First-principles data

CaGe in Cmcm, ε_biax = -3% in the (001) plane / DFT (r2SCAN) / lattice constant a: 4.419 Å / lattice constant b: 10.45 Å / lattice constant c: 4.076 Å / density: 3.977 g/cm³ / mean distance to the nearest neighbour: 2.796 Å / shortest distance from Ge to its first shell of neighbours: 2.583 Å [expt.: CaGe (Cmcm): a = 4.57, b = 10.832, c = 3.998 Å (single crystal, 200 K, single-crystal X-ray diffraction, on the paper's own axes)]
half-Heusler ZnLiP / DFT (r2SCAN) / lattice constant a: 5.702 Å / density: 3.700 g/cm³ / mean distance to the nearest neighbour: 2.469 Å [expt.: a = 5.76 Å (filled zincblende)]
ordered CdGeAs0.5P1.5 in C2, uniaxial strain ∥ [100]: +1% / hybrid DFT (HSE06) / lattice constant a: 12.49 Å / lattice constant b: 5.771 Å / lattice constant c: 5.829 Å / density: 4.801 g/cm³ / mean distance to the nearest neighbour: 2.410 Å / shortest distance from As to its first shell of neighbours: 2.430 Å
GaAlN2 in R-3m / DFT (r2SCAN) / lattice constant a: 2.920 Å / lattice constant c: 28.66 Å / density: 5.871 g/cm³ / mean distance to the nearest neighbour: 2.056 Å / shortest distance from Ga to its first shell of neighbours: 2.086 Å / longest distance from Ga to its first shell of neighbours: 2.097 Å